DFT results

mBEEF run on CaAg₂ (Imma, #74), Y_Ca, sublattice concentration 1/8 (remark: doubtful: it includes the strain energy of another functional's geometry) finished: substitution energy = 0.06 eV
r2SCAN meta-GGA run on NiSe2 (I41/amd), (001) surface, 9.7 Å film finished: surface energy = 0.43 J/m²
PBEsol+DMFT run on CoNi₂Zn (I4/mmm, #139), neutral Vac_Ni, 32-atom simulation cell finished: largest lasting moment of a d shell in the paramagnet = 1.119 μB, largest instantaneous moment of a d shell = 1.635 μB
DFT (PBEsol) run on Pb2O3 (P21/c) finished: volume = 15.4 Å³ per atom; vs experiment: volume 15.28 Å³/atom (diffraction)
HSE06 hybrid DFT run on Zr2SSe3, sheet finished: computed widest gap near the Fermi level = 1.335 eV, computed gap between filled and empty levels = 1.335 eV
AM05 run on YPd₂Si(101̄0) surface (P6₃/mmc, #194), 3.7 Å thick film finished: work function = 3.25 eV
MS-B86bl run on NbMn2S6, As substituting for S (next to 1 Mn and 2 Nb) in a sheet, 1 in 18 finished: density of states within about 0.4 eV of the Fermi level = 0.317 states/eV per atom, spin polarisation near the Fermi level = -56.52 %, largest spin moment on one atom = 2.894 μB
HSE06 hybrid DFT run on MgBe₂Se₃(010) surface (Cc, #9), 5.8 Å thick film finished: mean distance to the nearest neighbour = 2.219 Å, distance between the film's outermost nuclei = 3.913 Å, shortest distance between two atoms = 2.129 Å